Q: What does PET-MAD-S 1.6 (machine-learned potential) give for YRh2AlGa in Fmm2?
A: The V/N is 17.6 A^3/atom.

Q: What does DFT (PBEsol) give for PtZnAu2 in I4/mmm?
A: The V/N is 15.7 A^3/atom.

Task: estimate the BLYP result for Tl2SnPbBr6 in R3.
Answer: V/N 42.3 A^3/atom

Q: What does r2SCAN+rVV10 give for SrSnO2 in Pmmn?
A: The V/N is 20.5 A^3/atom.

Q: What does r2SCAN meta-GGA give for Ga2AlPAs2 in I-4m2 (+1.6% biaxial strain in the (001) plane)?
A: The V/N is 22.3 A^3/atom.

Q: What does r2SCAN meta-GGA give for Ta4Pt in I4/m?
A: The V/N is 17.4 A^3/atom.

Q: What does GFN1-xTB (tight binding) give for wurtzite boron phosphide in P6_3mc?
A: The V/N is 12.0 A^3/atom.
In the lab, BP (F-43m) shows a volume of 11.68 Å³/atom (diffraction).

Q: What does revTPSS give for TiNbWAl in P4mm (at 5 GPa)?
A: The V/N is 15.8 A^3/atom.

Task: estimate the DFT-LDA result for Tl2AsBi in I-42d.
Answer: V/N 34.0 A^3/atom

Q: What does DFT (PBEsol) give for SiC (silicon carbide) in P4_2/mnm?
A: The V/N is 10.8 A^3/atom.
In experiments on SiC (R3m), the volume is 10.35 Å³/atom (diffraction).

Q: What does r2SCAN+D3(BJ) give for 2H-tungsten disulfide in P6_3/mmc (-1.5% uniaxial strain along [1-100])?
A: The V/N is 17.8 A^3/atom.
In the lab, unstrained WS2 (P63/mmc) shows a volume of 17.68 Å³/atom (diffraction).

Q: What does DFT (PBEsol) give for Sr3SbBr3 in Pm-3m?
A: The V/N is 36.6 A^3/atom.